Computed values

r2SCAN+rVV10 gives beta-HfB2O5 a bulk modulus B0 of 245 GPa. When it is measured, the bulk modulus is 223 GPa (single crystal, synchrotron single-crystal X-ray diffraction in a diamond anvil cell).
r2SCANh gives zinc blende ZnS (space group F-43m) an ε_inf of 5.19. Experiment gives it an electronic permittivity of 5.1 (cubic, 298 K).
PET-OMat, harmonic, on a structure that the potential relaxed and DFT didn't gives ErPO4 (space group I4_1/amd) (remark: without LO-TO splitting) a highest phonon wavenumber at q = 0 (without LO–TO splitting) of 1015 cm^-1. In experiments on ErPO4 (I41/amd), the highest zone-centre phonon is 1058 cm⁻¹ (295 K, micro-Raman).
r2SCAN0 predicts that cubic CdF2 (remark: of the electrons alone, at long wavelengths) has a refractive index of 1.56 and a Δn of 0.000. When it is measured, the refractive index is 1.56 (C1 (fluorite), at 589 nm).
r2SCAN, corrected for spin-orbit coupling gives K3SmGa3B12S12I (space group P6322) a formation energy of -0.93 eV/atom.
revPBE predicts that (NH4)6Sb4(SO4)3F12 (space group P3) (remark: it relaxed far from the starting structure; of the electrons alone, at long wavelengths) has a refractive index of 1.47 and a Δn of 0.0177.
DFT-r2SCAN predicts that BaCu2GeS4 (space group P3_121) has a volume per atom of 21.6 Å^3/atom. Experiment gives BaCu2GeS4 (P31) a volume of 21.65 Å³/atom (diffraction).
r2SCAN+rVV10 with independent particles and HSE06's gap, at 589 nm predicts that LiI (space group Fm-3m) (based on the r²SCAN-rVV10 crystal structure) has a refractive index of 2.09 and a Δn of 0.000. Experiment gives LiI (Fm-3m) a refractive index of 1.955 (NaCl type, at 589 nm, 291 K).